Crystal & Symmetry & System & Method & Remark & Result & lab value \\
\hline
(110) Co4Rh surface & I4/m & - & DFT-r2SCAN & - & surface energy 2.60 J/m^2 & - \\
Li4Ho3Sn4 & Immm & (011) surface & DFT-r2SCAN & on (011), C next to Ho and Li, H to Ho and Sn & dissociative chemisorption energy of CH4 with fragments on neighbouring sites at the r²SCAN level 0.37 eV & - \\
(001) Al3Co4Ge surface & Pmmm & slab: large & RPBE & - & O adsorption energy (RPBE) -0.458 eV & - \\
Te3ThTl2 & P2_1/m & - & r2SCAN+rVV10 & - & theoretical band gap 1.04 eV & - \\
Sm2Ir2Cd & Immm & - & DFT-r2SCAN & - & heat of formation -0.72 eV atom⁻¹ & - \\
La8In23 & P4/mmm & no spin & DFT-r2SCAN & - & heat of formation -0.57 eV atom⁻¹ & - \\
Nb7Rh6 & R-3m & (10-14) surface & DFT-r2SCAN & - & WF 4.18 eV & - \\
SrIn2S4 & Imma & - & DFT-r2SCAN & - & average volume per atom 25.7 Å^3/atom & SrIn2S4 (Fddd): volume = 25.66 Å³/atom (diffraction) \\
Ca2MnO4 & I4_1/acd & - & DFT-r2SCAN & - & heat of formation -2.82 eV atom⁻¹ & - \\
ordered CaSn1.875Si0.125O5 & Cm & - & DFT-HSE06 & - & theoretical band gap 3.20 eV & - \\
Cu2GaAlSe4 & I-4 & - & HSE06+D3 & - & theoretical band gap 1.98 eV & CuAl0.5Ga0.5Se2 (alloy): band gap = 2.21 eV (single crystal, 10 K, from A exciton series, wavelength-modulated reflectivity) \\
Al4O8Si & C2/m & - & DFT-r2SCAN & - & net spin moment 0.00 μB per atom & - \\
(131) Bi2Sc3Te surface & C2/m & - & DFT-r2SCAN & - & adsorption energy of intact H2O (r²SCAN) -0.86 eV & - \\
Mg3O24P6V4 & P-1 & - & r2SCAN+U & - & ρ 3.45 g cm⁻³; formation energy with respect to competing phases -5 meV per atom & - \\
Te3Tl2Zr & C2/m & - & r2SCAN+rVV10 & - & heat of formation -0.71 eV atom⁻¹ & - \\
Cu7O19V6 & P-1 & - & r2SCAN+U+rVV10 & - & largest atom-resolved magnetic moment 0.66 μ_B; net magnetization 0.00 T; energy by which FM order is favored over the best competing order -5 meV per magnetic atom & - \\